- intermetallic RhPt (P4/mmm, No. 123), m/n superlattice, m = 1, n = 1: LDA volume 14.0 Å³/atom
- beryllium iron cobalt silicide BeFeCoSi (F-43m, No. 216): RPBE (remark: doubtful) density of states within about 0.4 eV of the Fermi level 0.531 states/eV per atom
- YScIn2Al2N6 (P3m1), 1 + 1 superlattice: SevenNet-0 (machine-learned potential) shear modulus (Hill average) 68.01 GPa, Young's modulus (Hill average) 181.4 GPa, elastic constant C11 276.0 GPa, elastic constant C12 148.5 GPa, elastic constant C13 111.1 GPa, elastic constant C33 347.6 GPa
- C15 YIr2 (Fd-3m): PET-OMat-S (machine-learned potential) volume 18.1 Å³/atom; vs lab value: volume = 17.58 Å³/atom (diffraction)
- SnSb₂Se₂Te₂, two-dimensional structure: PBE+D3(BJ) calculated band gap 0.43 eV
- TaMo (Pm-3m), 1 + 1 superlattice: PBEsol density 14.07 g/cm³, mean distance to the nearest neighbour 2.769 Å, lattice constant a 3.197 Å, mean distance from Mo to its 8 nearest neighbours 2.769 Å, mean distance from Ta to its 8 nearest neighbours 2.769 Å
- lanthanum bismuth oxide La₂BiO₂ (I4/mmm, No. 139): r2SCAN (remark: doubtful) density of states within about 0.4 eV of the Fermi level 0.156 states/eV per atom
- ZnMnSeS (P3m1, No. 156), m/n superlattice, m = 4, n = 4: LDA net magnetic moment 1.25 μB/atom